At the DFT-PBE level, ordered In0.4Ga0.6P0.6As0.4 (Cm, no. 8) (biaxially strained by -1.5% in the (100) plane) shows a lattice parameter along the a axis of 13.55 Å, a b of 4.027 Å, a c of 9.838 Å, a calculated density of 4.791 g/cm^3, an average nearest-neighbor distance of 2.425 Å and a minimum first-shell coordination distance d_min of As of 2.465 Å.

According to DFT-PBE, MgZn2O3 (Cm, no. 8) (biaxially strained by +2% in the (001) plane) has a lattice parameter along the a axis of 17.42 Å, a b of 3.364 Å, a c of 5.142 Å, a calculated density of 4.475 g/cm^3, an average nearest-neighbor distance of 2.011 Å and a minimum first-shell coordination distance d_min of Mg of 1.999 Å.

At the DFT-PBE level, Si2Bi2O (I4/mmm, no. 139) (at a pressure of 3 GPa) shows a lattice parameter along the a axis of 5.265 Å, a c of 10.31 Å, a calculated density of 5.697 g/cm^3, an average nearest-neighbor distance of 2.098 Å, a minimum first-shell coordination distance d_min of O of 1.631 Å and a distance from oxygen to the furthest atom in its first coordination sphere of 1.631 Å.

According to DFT-PBEsol, Cd5Al3 (Amm2, no. 38) (biaxially strained by -0.5% in the (001) plane) has a lattice parameter along the a axis of 5.159 Å, a b of 5.651 Å, a c of 10.90 Å, a calculated density of 6.722 g/cm^3, an average nearest-neighbor distance of 2.798 Å and a minimum first-shell coordination distance d_min of Cd of 2.824 Å.

At the DFT-PBE level, a 2D form of CuAlPBr shows a lattice parameter along the a axis of 3.925 Å, an average nearest-neighbor distance of 2.360 Å, a vertical height h between the lowest and highest atoms of 3.696 Å, a minimum first-shell coordination distance d_min of Al of 2.221 Å and a distance from aluminum to the furthest atom in its first coordination sphere of 2.221 Å.

According to PBE+D3(BJ), MoReS4 (Cm, no. 8) (-1.2% [010] uniaxial strain) has a lattice parameter along the a axis of 12.21 Å, a b of 3.081 Å, a c of 5.475 Å, a calculated density of 6.697 g/cm^3, an average nearest-neighbor distance of 2.386 Å and a minimum first-shell coordination distance d_min of S of 2.372 Å.

At the DFT-PBEsol level, KCdSb (P4/nmm, no. 129) shows a lattice parameter along the a axis of 4.776 Å, a c of 8.193 Å, a calculated density of 4.856 g/cm^3, an average nearest-neighbor distance of 3.146 Å, a minimum first-shell coordination distance d_min of Sb of 2.949 Å and a distance from antimony to the furthest atom in its first coordination sphere of 2.949 Å. Measurements on it find a = 4.778, c = 8.277 Å (tetragonal, powder XRD).

According to DFT-r2SCAN, ordered Nb0.5Ta0.5N (P-6m2, no. 187) (ordering with P-6m2 symmetry, 25% of pairs unlike) has a lattice parameter along the a axis of 2.946 Å, a c of 5.768 Å, a calculated density of 11.56 g/cm^3 and an average nearest-neighbor distance of 2.227 Å.

At the PBE+D3(BJ) level, ordered PtS0.5Se1.5 (P3m1, no. 156) shows a lattice parameter along the a axis of 3.723 Å, a c of 19.08 Å, a calculated density of 9.557 g/cm^3 and an average nearest-neighbor distance of 2.489 Å.

According to DFT-PBE, Ho2TbCr2Ge2 (Pbcm) has a lattice parameter along the a axis of 6.132 Å, a b of 7.443 Å and a c of 13.19 Å.

According to DFT-PBEsol, Al4NP2As (Amm2, no. 38) (at a pressure of 8 GPa) has a lattice parameter along the a axis of 3.570 Å, a b of 7.326 Å, a c of 10.23 Å, a calculated density of 3.214 g/cm^3 and an average nearest-neighbor distance of 2.108 Å.

According to DFT-PBEsol, CoNiCu (I4mm, no. 107) has a lattice parameter along the a axis of 2.464 Å, a c of 10.58 Å, a calculated density of 9.366 g/cm^3, an average nearest-neighbor distance of 2.427 Å, a minimum first-shell coordination distance d_min of Co of 2.408 Å and a distance from cobalt to the furthest atom in its first coordination sphere of 2.519 Å.